Task: estimate the DFT (PBEsol) result for zinc-blende ZnS.
Answer: elastic stiffness constant C44 48.38 GPa, Poisson's ratio (Voigt–Reuss–Hill average) 0.311, polycrystalline longitudinal sound velocity 5.463 km s⁻¹, transverse elastic wave velocity in the polycrystal 2.859 km s⁻¹ and ΘD (elastic) 355.9 K
Experiment gives it a C44 of 46.1 GPa (at room temperature, on a single crystal), a Poisson's ratio of 0.31 (sphalerite, isotropic polycrystal average), a longitudinal speed of sound of 5.51 km/s (β), a transverse speed of sound of 2.56 km/s (sphalerite) and a Debye temperature of 339 K (calorimetric, low-temperature heat capacity).

Task: estimate the PET-OMAD-S (machine-learned potential) result for SnGe₄C (No. 119).
Answer: elastic stiffness constant C44 35.20 GPa, Poisson's ratio (Voigt–Reuss–Hill average) 0.323, Vickers hardness (empirical model) 4.757 GPa, polycrystalline longitudinal sound velocity 4.585 km s⁻¹, transverse elastic wave velocity in the polycrystal 2.343 km s⁻¹ and ΘD (elastic) 286.4 K

Q: What does DFT (PBE) give for bcc W?
A: The elastic stiffness constant C44 is 144.8 GPa, the Poisson's ratio (Voigt–Reuss–Hill average) is 0.289, the polycrystalline longitudinal sound velocity is 5.162 km s⁻¹, the transverse elastic wave velocity in the polycrystal is 2.811 km s⁻¹ and the ΘD (elastic) is 370.4 K.
Experiment gives it a C44 of 157 GPa (single crystal, 298 K), a Poisson's ratio of 0.28 (bulk), a longitudinal speed of sound of 5410 m/s (polycrystal, drawn), a transverse speed of sound of 2890 m/s (298 K, annealed) and a Debye temperature of 400 K (low-temperature value).

Q: What does PET-OMAD-S (machine-learned potential) give for AlGa₂P₂As (No. 119)?
A: The elastic stiffness constant C44 is 55.77 GPa, the Poisson's ratio (Voigt–Reuss–Hill average) is 0.263, the Vickers hardness (empirical model) is 6.379 GPa, the polycrystalline longitudinal sound velocity is 5.736 km s⁻¹, the transverse elastic wave velocity in the polycrystal is 3.255 km s⁻¹ and the ΘD (elastic) is 390.2 K.

Q: What does PET-MAD-S 1.6 (machine-learned potential) give for Zr2RuC (P63/mmc)?
A: The elastic stiffness constant C44 is 63.45 GPa, the Poisson's ratio (Voigt–Reuss–Hill average) is 0.285, the polycrystalline longitudinal sound velocity is 6.100 km s⁻¹, the transverse elastic wave velocity in the polycrystal is 3.344 km s⁻¹ and the ΘD (elastic) is 443.6 K.

Task: estimate the DFT (PBEsol) result for α-Cr (external pressure of 4 GPa).
Answer: elastic stiffness constant C44 106.2 GPa, Poisson's ratio (Voigt–Reuss–Hill average) 0.306, polycrystalline longitudinal sound velocity 7.820 km s⁻¹, transverse elastic wave velocity in the polycrystal 4.137 km s⁻¹ and ΘD (elastic) 619.7 K
Experimentally, Cr (Im-3m) at ambient pressure has a Poisson's ratio of 0.21 (isotropic), a longitudinal speed of sound of 6.65 km/s (polycrystal, 293 K), a transverse speed of sound of 4005 m/s (293 K) and a Debye temperature of 630 K (compiled low-temperature limit). Experimentally, Cr (bcc, Im-3m) at ambient pressure has a C44 of 99 GPa (298 K).

Task: estimate the PET-OMat-S (machine-learned potential) result for ordered Sc₀.₅Ga₀.₅YN₂ (No. 166).
Answer: elastic stiffness constant C44 66.05 GPa, Poisson's ratio (Voigt–Reuss–Hill average) 0.335, polycrystalline longitudinal sound velocity 6.632 km s⁻¹, transverse elastic wave velocity in the polycrystal 3.303 km s⁻¹ and ΘD (elastic) 473.4 K

Q: What does DFT (PBEsol) give for defect chalcopyrite ZnGa2Se4 (I-4)?
A: The elastic stiffness constant C44 is 36.36 GPa, the highest Γ-point phonon frequency of the simulation cell is 253.8 cm-1, the Poisson's ratio (Voigt–Reuss–Hill average) is 0.245, the polycrystalline longitudinal sound velocity is 3.852 km s⁻¹, the transverse elastic wave velocity in the polycrystal is 2.238 km s⁻¹ and the ΘD (elastic) is 258.0 K.

Q: What does DFT-LDA give for rock-salt CaSe (Fm-3m)?
A: The elastic stiffness constant C44 is 28.40 GPa, the Poisson's ratio (Voigt–Reuss–Hill average) is 0.231, the polycrystalline longitudinal sound velocity is 5.150 km s⁻¹, the transverse elastic wave velocity in the polycrystal is 3.047 km s⁻¹ and the ΘD (elastic) is 346.4 K.

Q: What does DFT (PBEsol) give for hexagonal InN?
A: The elastic stiffness constant C44 is 47.80 GPa, the Poisson's ratio (Voigt–Reuss–Hill average) is 0.324, the Vickers hardness (empirical model) is 8.152 GPa, the polycrystalline longitudinal sound velocity is 5.478 km s⁻¹, the transverse elastic wave velocity in the polycrystal is 2.797 km s⁻¹ and the ΘD (elastic) is 374.2 K.
In experiments on it, the Vickers hardness is 11.2 GPa and the Debye temperature is 660 K (298 K). In experiments on InN (P63mc), the C44 is 55 GPa (film, grazing-incidence inelastic x-ray scattering).

Task: estimate the DFT (PBEsol) result for fcc Al (external pressure of 2.5 GPa).
Answer: elastic stiffness constant C44 45.03 GPa, Poisson's ratio (Voigt–Reuss–Hill average) 0.313, polycrystalline longitudinal sound velocity 7.180 km s⁻¹, transverse elastic wave velocity in the polycrystal 3.743 km s⁻¹ and ΘD (elastic) 497.9 K
Experiment gives Al (Fm-3m) at ambient pressure a C44 of 28.21 GPa (single crystal, 300 K), a Poisson's ratio of 0.33 (cast), a longitudinal speed of sound of 6.4 km/s (plate (bulk) velocity) and a transverse speed of sound of 3040 m/s (298 K, rolled). Experiment gives Al (fcc, Fm-3m) at ambient pressure a Debye temperature of 428 K.

Q: What does PET-OMAD-S (machine-learned potential) give for BeCdZnTe₃ (No. 156)?
A: The elastic stiffness constant C44 is 17.42 GPa, the Poisson's ratio (Voigt–Reuss–Hill average) is 0.311, the polycrystalline longitudinal sound velocity is 3.627 km s⁻¹, the transverse elastic wave velocity in the polycrystal is 1.900 km s⁻¹ and the ΘD (elastic) is 208.4 K.

Task: estimate the GFN1-xTB (tight binding) result for Al₂GaP₂As (No. 119).
Answer: elastic stiffness constant C44 45.90 GPa, Poisson's ratio (Voigt–Reuss–Hill average) 0.281, Vickers hardness (empirical model) 5.306 GPa, polycrystalline longitudinal sound velocity 5.901 km s⁻¹, transverse elastic wave velocity in the polycrystal 3.259 km s⁻¹ and ΘD (elastic) 387.1 K

Task: estimate the PET-OMAD-S (machine-learned potential) result for YAlN2 (P3m1).
Answer: elastic stiffness constant C44 14.16 GPa, Poisson's ratio (Voigt–Reuss–Hill average) 0.404, polycrystalline longitudinal sound velocity 6.155 km s⁻¹, transverse elastic wave velocity in the polycrystal 2.473 km s⁻¹ and ΘD (elastic) 345.2 K

Task: estimate the PET-OMAD-S (machine-learned potential) result for Sc2AlN3 (I4/mmm).
Answer: elastic stiffness constant C44 179.8 GPa, Poisson's ratio (Voigt–Reuss–Hill average) 0.185, polycrystalline longitudinal sound velocity 10.04 km s⁻¹, transverse elastic wave velocity in the polycrystal 6.243 km s⁻¹ and ΘD (elastic) 940.8 K

Q: What does CHGNet 0.3.0 (machine-learned potential) give for TiS (No. 129) (remark: doubtful: it relaxed to a cell whose proportions differ from the given one's by over 8%)?
A: The elastic stiffness constant C44 is 5.51 GPa, the Poisson's ratio (Voigt–Reuss–Hill average) is 0.320, the polycrystalline longitudinal sound velocity is 4.349 km s⁻¹, the transverse elastic wave velocity in the polycrystal is 2.236 km s⁻¹ and the ΘD (elastic) is 286.5 K.

Task: estimate the DFT-LDA result for Pb₂SnSTe₂ (No. 164).
Answer: elastic stiffness constant C44 52.76 GPa, Poisson's ratio (Voigt–Reuss–Hill average) 0.245, polycrystalline longitudinal sound velocity 3.522 km s⁻¹, transverse elastic wave velocity in the polycrystal 2.047 km s⁻¹ and ΘD (elastic) 220.4 K

Q: What does PET-OMat-S (machine-learned potential) give for Ag₂CuAl (No. 156)?
A: The elastic stiffness constant C44 is 23.17 GPa, the Poisson's ratio (Voigt–Reuss–Hill average) is 0.387, the polycrystalline longitudinal sound velocity is 4.035 km s⁻¹, the transverse elastic wave velocity in the polycrystal is 1.732 km s⁻¹ and the ΘD (elastic) is 232.2 K.

Q: What does PET-OMAD-S (machine-learned potential) give for chalcopyrite AgGaSe₂ (No. 122)?
A: The elastic stiffness constant C44 is 16.83 GPa, the Poisson's ratio (Voigt–Reuss–Hill average) is 0.375, the polycrystalline longitudinal sound velocity is 3.674 km s⁻¹, the transverse elastic wave velocity in the polycrystal is 1.641 km s⁻¹ and the ΘD (elastic) is 190.2 K.
Experimentally, it has a C44 of 21.2 GPa (inelastic neutron scattering) and a Debye temperature of 156 K (chalcopyrite).

Q: What does PET-OMAD-S (machine-learned potential) give for MgZn2-type BaMg₂?
A: The elastic stiffness constant C44 is 10.72 GPa, the Poisson's ratio (Voigt–Reuss–Hill average) is 0.285, the polycrystalline longitudinal sound velocity is 3.290 km s⁻¹, the transverse elastic wave velocity in the polycrystal is 1.804 km s⁻¹ and the ΘD (elastic) is 187.8 K.

Task: estimate the DFT (PBEsol) result for TaNiSi (No. 216).
Answer: elastic stiffness constant C44 80.47 GPa, Poisson's ratio (Voigt–Reuss–Hill average) 0.328, polycrystalline longitudinal sound velocity 5.529 km s⁻¹, transverse elastic wave velocity in the polycrystal 2.799 km s⁻¹ and ΘD (elastic) 381.1 K

Task: estimate the DFT (r2SCAN) result for InB₃N₄ (No. 215).
Answer: elastic stiffness constant C44 152.2 GPa, Poisson's ratio (Voigt–Reuss–Hill average) 0.276, Vickers hardness (empirical model) 22.25 GPa, polycrystalline longitudinal sound velocity 9.542 km s⁻¹, transverse elastic wave velocity in the polycrystal 5.308 km s⁻¹ and ΘD (elastic) 877.4 K

Q: What does DFT (PBEsol) give for VCoSi (F-43m)?
A: The elastic stiffness constant C44 is 118.2 GPa, the Poisson's ratio (Voigt–Reuss–Hill average) is 0.272, the polycrystalline longitudinal sound velocity is 7.772 km s⁻¹, the transverse elastic wave velocity in the polycrystal is 4.347 km s⁻¹ and the ΘD (elastic) is 615.2 K.

Task: estimate the DFT (PBE) result for ordered Zn₀.₅Hg₀.₅Se (No. 156).
Answer: elastic stiffness constant C44 16.08 GPa, Poisson's ratio (Voigt–Reuss–Hill average) 0.334, polycrystalline longitudinal sound velocity 3.316 km s⁻¹, transverse elastic wave velocity in the polycrystal 1.656 km s⁻¹ and ΘD (elastic) 184.2 K